At the MACE-MPA-0 (machine-learned potential) level, Cs4NaAgTa2S8 (#22) shows a V/N of 36 Å³ per atom.

At the GGA-PBE level, Co (#227) shows a V/N of 11 Å³ per atom. As measured, Co (Fm-3m) has a volume of 11.13 Å³/atom (diffraction).

According to PET-MAD-S 1.6+D3(BJ) (machine-learned potential), antifluorite Mg2Ge (#225) has a V/N of 21 Å³ per atom.

According to SevenNet-0 (machine-learned potential), OII-HfO2 has a V/N of 10 Å³ per atom. In experiments on HfO2 (P21/c), the volume is 11.53 Å³/atom (diffraction).

At the CHGNet 0.3.0 (machine-learned potential) level, ReO3-type WO3 shows a V/N of 14 Å³ per atom. In the lab, WO3 (P21/c) shows a volume of 13.22 Å³/atom (diffraction).

According to MACE-MPA-0 (machine-learned potential), GeSiO4 (#4) has a V/N of 16 Å³ per atom.

At the PET-MAD-S 1.6 (machine-learned potential) level, the W-Mo compound WMo2 (#69) shows a V/N of 16 Å³ per atom.

At the GGA-PBE level, cadmium bismuth oxide (CdBi2O6) (#31) shows a V/N of 15 Å³ per atom. In the lab, CdBi2O6 (P321) shows a volume of 13.93 Å³/atom (diffraction).

According to SevenNet-0 (machine-learned potential), antifluorite K2ReCl6 (Fm-3m) (remark: not the ground state) has a V/N of 29 Å³ per atom. Experiment gives it a volume of 26.64 Å³/atom (diffraction).

According to GGA-PBEsol, GeC3Si6 (#8) has a V/N of 14 Å³ per atom.

At the GGA-PBEsol level, Ga6As3PSb2 (P1) shows a V/N of 24 Å³ per atom.

At the GGA-PBEsol level, cesium rubidium hydride (CsRbH2) (#166) shows a V/N of 28 Å³ per atom.

At the GGA-PBEsol level, cesium lithium silver chloride (Cs2LiAgCl4) (#99) shows a V/N of 29 Å³ per atom.

According to GGA-PBEsol, lanthanum copper silicide (LaCu2Si2) (#139) has a V/N of 17 Å³ per atom.

At the GGA-PBEsol level, NaAgH2F4 (#12) shows a V/N of 13 Å³ per atom.

According to DFT-LDA, ScNbO4 (Cmmm) has a V/N of 12 Å³ per atom.

According to MACE-MPA-0 (machine-learned potential), In2GaAlAs4 (Pm) has a V/N of 27 Å³ per atom.

According to MACE-MPA-0 (machine-learned potential), SnSi7Ge8 (#216) has a V/N of 22 Å³ per atom.

At the PBE+D3(BJ) level, Hf2Sn2S3Te5 (#6) shows a V/N of 28 Å³ per atom.

According to r²SCAN, Al3BN4 (#215) has a V/N of 9 Å³ per atom.

At the GGA-PBEsol level, cubic perovskite SrTiO3 shows a V/N of 12 Å³ per atom. When it is measured, the volume is 11.91 Å³/atom (diffraction).

At the optB88-vdW level, GeBiSbTe4 (#160) shows a V/N of 34 Å³ per atom.

At the GGA-PBE level, aluminum nitride (AlN) shows a V/N of 11 Å³ per atom. In experiments on it, the volume is 10.43 Å³/atom (diffraction).

According to r²SCAN, cesium rubidium sulfide (CsRbS3) (#36) has a V/N of 33 Å³ per atom.